DFT results

As4O9F2 in I4/m; r²SCAN+rVV10; net spin moment: 0.00 Bohr magnetons per atom
BaCa2BN3 in P4/mmm; r²SCAN; formation enthalpy: -1.01 eV atom⁻¹
Ce3Co2Ge7 in Cmmm, no. 65; r²SCAN; average volume per atom: 18.8 Å3/atom
Ti2CoB2 in Cmmm; r²SCAN; calculated density: 5.59 g/cm3; energy above the convex hull of competing phases: 25 meV atom⁻¹; cohesion energy: 6.10 eV atom⁻¹; total DOS at the Fermi energy: 0.42 per eV per atom
CrLa2O6Rh in I4/m, no. 87; PBE; average volume per atom: 12.2 Å3/atom
GeLi2S4Sr in I-42m, no. 121; HSE06; calculated Eg^dir: 3.24 eV [observed: optical gap = 3.75 eV (at an unstated temperature, from the absorption edge)]
InTe3YZn in Cmcm, no. 63; HSE06; calculated band-gap energy: 1.43 eV
EuSe3 in P-42_1m, no. 113; r²SCAN+rVV10 (remark: the magnetic order is undecided); net spin moment: 1.75 Bohr magnetons per atom